Calculated properties

r²SCAN run on Ni3Pd3Rb4S8 in No. 5, under biaxial strain of +2% in the (001) plane finished: cell parameter a = 5.995 Å, cell length b = 27.81 Å, unit cell dimension c = 5.997 Å, ρ_calc = 4.145 g/cc, mean nearest-neighbour (NN) spacing = 2.520 Å, shortest Pd–neighbor distance in the first coordination shell = 2.345 Å
PBEsol run on Sr2F3Cl in No. 160 finished: cell parameter a = 4.101 Å, unit cell dimension c = 24.20 Å, ρ_calc = 3.784 g/cc, mean nearest-neighbour (NN) spacing = 2.487 Å
PBE run on δ-HAlO2 in No. 31, under 2.5 GPa pressure finished: cell parameter a = 2.851 Å, cell length b = 4.229 Å, unit cell dimension c = 4.738 Å, ρ_calc = 3.487 g/cc, mean nearest-neighbour (NN) spacing = 1.363 Å, shortest O–neighbor distance in the first coordination shell = 1.047 Å; vs measured: HAlO2 (Pmn21): a = 2.83 Å (single crystal, 295 K, single-crystal X-ray diffraction, on the paper's own axes); HAlO2 (δ, Pmn21) at ambient pressure: density = 3.533 g/cm³
PBE run on LaYNb2O8 in C2, -1.5% uniaxial strain along [010] finished: cell parameter a = 7.334 Å, cell length b = 11.22 Å, unit cell dimension c = 5.232 Å, ρ_calc = 5.624 g/cc, mean nearest-neighbour (NN) spacing = 1.972 Å, shortest La–neighbor distance in the first coordination shell = 2.464 Å
r²SCAN run on WCdSr2O6 in No. 44 finished: cell parameter a = 5.812 Å, cell length b = 8.223 Å, unit cell dimension c = 5.837 Å, ρ_calc = 6.756 g/cc, mean nearest-neighbour (NN) spacing = 2.101 Å
PBEsol run on mu-phase Fe6Ta7, under biaxial strain of +1.6% in the (0001) plane finished: cell parameter a = 4.969 Å, unit cell dimension c = 26.13 Å, ρ_calc = 14.28 g/cc, mean nearest-neighbour (NN) spacing = 2.542 Å, shortest Ta–neighbor distance in the first coordination shell = 2.514 Å, longest Ta–neighbour distance in the first coordination sphere = 3.153 Å
PBE run on ZnGeN2 (zinc germanium nitride) in No. 156, +2.4% axial strain in the [11-20] direction finished: cell parameter a = 3.209 Å, unit cell dimension c = 5.337 Å, ρ_calc = 5.701 g/cc, mean nearest-neighbour (NN) spacing = 1.893 Å, shortest Ge–neighbor distance in the first coordination shell = 1.799 Å, longest Ge–neighbour distance in the first coordination sphere = 2.017 Å
PBEsol run on CuPdCo in No. 164, under biaxial strain of +1.5% in the (0001) plane finished: cell parameter a = 2.650 Å, unit cell dimension c = 12.39 Å, ρ_calc = 10.09 g/cc, mean nearest-neighbour (NN) spacing = 2.549 Å, shortest Cu–neighbor distance in the first coordination shell = 2.497 Å, longest Cu–neighbour distance in the first coordination sphere = 2.650 Å
PBE run on FeAl3Co4 in No. 229 finished: cell parameter a = 5.696 Å, ρ_calc = 6.696 g/cc, mean nearest-neighbour (NN) spacing = 2.466 Å
r²SCAN run on CuMg2 in No. 180 finished: cell parameter a = 5.220 Å, unit cell dimension c = 13.48 Å, ρ_calc = 3.512 g/cc, mean nearest-neighbour (NN) spacing = 2.675 Å, shortest Cu–neighbor distance in the first coordination shell = 2.610 Å, longest Cu–neighbour distance in the first coordination sphere = 2.710 Å
r²SCAN run on PbAl2ZrO6 in I-42m, at 20 GPa finished: cell parameter a = 5.061 Å, unit cell dimension c = 7.442 Å, ρ_calc = 7.811 g/cc, mean nearest-neighbour (NN) spacing = 1.947 Å, shortest Zr–neighbor distance in the first coordination shell = 2.105 Å, longest Zr–neighbour distance in the first coordination sphere = 2.105 Å
PBE run on Ni2CoGe6 in No. 139, under biaxial strain of +0.5% in the (001) plane finished: cell parameter a = 4.070 Å, unit cell dimension c = 17.06 Å, ρ_calc = 7.194 g/cc, mean nearest-neighbour (NN) spacing = 2.471 Å, shortest Ni–neighbor distance in the first coordination shell = 2.479 Å, longest Ni–neighbour distance in the first coordination sphere = 2.503 Å